Within DFT-LDA, Ag2HfSe3 in Imm2 is found to have a ΔHf of -0.5 eV per atom.
Within HSE06 hybrid DFT, VSiO2 in R-3m (remark: doubtful: the run may have ended in a false, metastable or unconverged electronic or spin state) is found to have a ΔHf of -1.7 eV per atom.
Within SCAN+rVV10, MgYPd2 in Fm-3m is found to have a ΔHf of -0.9 eV per atom.
Ti2PdZn in I4/mmm was studied in DFT-LDA (remark: doubtful: it includes the strain energy of another functional's geometry), where its ΔHf equals -0.4 eV per atom.
NbV2Si6 in C222 was studied in DFT-LDA (remark: doubtful: it includes the strain energy of another functional's geometry), where its ΔHf equals -0.6 eV per atom.
Within HSE06 hybrid DFT, Ta3W2Ti in Cmm2 is found to have a ΔHf of 0.0 eV per atom.
Ta2WC2Si in I4mm was studied in r2SCAN meta-GGA, where its ΔHf equals -0.2 eV per atom.
Ge2Bi2S2Te3 in R3m was studied in r2SCAN+rVV10, where its ΔHf equals -0.2 eV per atom.
Within optB86b-vdW, Co3PdGeSi3 in R3 (remark: doubtful: it includes the strain energy of another functional's geometry) is found to have a ΔHf of -0.4 eV per atom.
YW2B6 in P6/mmm was studied in optB86b-vdW, where its ΔHf equals -0.3 eV per atom.
Y2HfN3 in P-3m1 was studied in RPA@r2SCAN, where its ΔHf equals -1.9 eV per atom.
Within r2SCAN meta-GGA, Ti2CGe in R3m is found to have a ΔHf of -0.9 eV per atom.
La2Zn3 in P-3m1 was studied in HSE06 hybrid DFT (remark: doubtful: it includes the strain energy of another functional's geometry), where its ΔHf equals -0.2 eV per atom.
Within r2SCAN+D3(BJ)-ATM+SOC, Pt4Pd3Si in I4/mmm is found to have a ΔHf of -0.2 eV per atom.
Within GGA-PBEsol, Ag2Al2SSe3 in C2 is found to have a ΔHf of -0.6 eV per atom.
Within r2SCAN+D3(BJ)-ATM, YOCl in R-3m is found to have a ΔHf of -3.5 eV per atom. Experimentally, YOCl (P4/nmm) has a formation enthalpy of -1020 kJ/mol (powder, 298 K, oxide melt drop solution calorimetry).
Within GGA-PBEsol, C15 LaNi2 in Fd-3m is found to have a ΔHf of -0.3 eV per atom. Measurements on LaNi2 (phase not stated) find a formation enthalpy of -59.9 kJ/mol.
Within HSE06 hybrid DFT, LaSn in Cmcm is found to have a ΔHf of -0.9 eV per atom.
Within GGA-PBEsol, LiAuH2 in R-3m is found to have a ΔHf of -0.3 eV per atom.
Zr6C in P-31m was studied in GGA-PBEsol, where its ΔHf equals -0.2 eV per atom.
YAg3Ge in P4mm was studied in r2SCAN+SOC, where its ΔHf equals -0.2 eV per atom.
Pb4CdSnTe6 in P-3m1 was studied in N12, where its ΔHf equals -0.3 eV per atom.
Within rMS-RPBEl, Ag2InGaSe4 in I-42m is found to have a ΔHf of -0.3 eV per atom.
Ti3Al5 in Fmm2 was studied in GGA-PBEsol, where its ΔHf equals -0.2 eV per atom.